DFT (PBE) run on rock salt LuSe (Fm-3m, No. 225) finished: lattice constant a = 5.632 Å [lab value: a = 5.572 Å (NaCl type, 298 K)]
DFT (PBE) run on GaAlTeO6 (P-42_1m, No. 113) finished: lattice constant a = 4.567 Å, lattice constant c = 8.974 Å, density = 5.682 g/cm³, mean distance to the nearest neighbour = 1.933 Å, shortest distance between two atoms = 1.904 Å
DFT (PBE) run on orthorhombic SrCuO2, P replacing O (3-fold site), 25% P doping finished: lattice constant a = 3.611 Å, lattice constant b = 19.79 Å, lattice constant c = 3.748 Å, mean distance from the doped site to its 3 nearest neighbours = 2.211 Å, change in volume per atom = 13.10 %
DFT (r2SCAN) run on half-Heusler LiZnP, Pb replacing Li, on 1 of 16 sublattice sites finished: lattice constant a = 5.781 Å, mean distance from the doped site to its 4 nearest neighbours = 2.728 Å, change in volume per atom = 4.164 %
rev-vdW-DF2 run on WSeTe (Pnnm, No. 58) finished: lattice constant a = 5.889 Å, lattice constant b = 13.77 Å, lattice constant c = 3.418 Å
DFT (PBE) run on HfSi2 (Fddd, No. 70), Ta replacing Hf, on 1 of 12 sublattice sites finished: lattice constant a = 5.039 Å, lattice constant b = 8.596 Å, lattice constant c = 8.889 Å, mean distance from the doped site to its 14 nearest neighbours = 2.938 Å, change in volume per atom = -0.910 %
r2SCAN+D3(BJ) run on Ga4Te3Se (P3m1, No. 156), Sb replacing Te (site 2 of 3), on 1 of 12 sublattice sites finished: lattice constant a = 4.016 Å, lattice constant c = 16.43 Å, mean distance from the doped site to its 3 nearest neighbours = 2.580 Å, change in volume per atom = -1.311 %
DFT (PBE) run on Ta2NbGe6, (001)-oriented slab, t_film ≈ 14 Å, surface ∥ parent {0001}_hex finished: lattice constant a = 5.000 Å, lattice constant b = 8.659 Å, mean distance to the nearest neighbour = 2.623 Å, height between the outermost atoms = 11.80 Å
DFT (PBE) run on Cd3S2Te (P-3m1, No. 164) finished: lattice constant a = 4.008 Å, lattice constant c = 10.04 Å, density = 6.286 g/cm³, mean distance to the nearest neighbour = 2.814 Å, shortest distance between two atoms = 2.769 Å
DFT (PBEsol) run on K2PdBr4 (P4/mmm, No. 123) finished: lattice constant a = 7.341 Å, lattice constant c = 4.299 Å, density = 3.614 g/cm³, mean distance to the nearest neighbour = 2.702 Å, mean distance from Br to its nearest neighbour = 2.433 Å [lab value: a = 7.409, c = 4.309 Å (diffraction), density 3.559 g/cm³]
DFT (PBEsol) run on SnSiC2 (P-4m2, No. 115), N replacing C, 12.5% N doping finished: lattice constant a = 3.284 Å, lattice constant c = 4.755 Å, mean distance from the doped site to its 4 nearest neighbours = 2.063 Å, change in volume per atom = -0.491 %
DFT (PBEsol) run on Re7B3 (P63mc), W substituting for Re (site 3 of 3), 3.57% W finished: lattice constant a = 7.489 Å, lattice constant c = 4.892 Å, mean distance from the doped site to its 2 nearest neighbours = 2.278 Å, change in volume per atom = 0.225 %
PBE+D3(BJ) run on ReMoS2Te2 (P3m1), Bi substituting for Te (next to 3 Re), 1 in 8 finished: lattice constant a = 3.291 Å, lattice constant c = 12.87 Å, mean distance from the doped site to its 3 nearest neighbours = 2.911 Å, change in volume per atom = 0.524 %
DFT (PBE) run on Zr2In3Al3 (P-4m2, No. 115) finished: lattice constant a = 4.303 Å, lattice constant c = 8.636 Å
DFT (PBEsol) run on NbSiC2 (P3m1) finished: lattice constant a = 3.200 Å, lattice constant c = 16.42 Å
r2SCAN+D3(BJ) run on SnSTe (P3m1, No. 156) finished: lattice constant a = 3.886 Å, lattice constant c = 12.56 Å, density = 5.628 g/cm³, mean distance to the nearest neighbour = 2.728 Å, mean spacing of the layers = 6.281 Å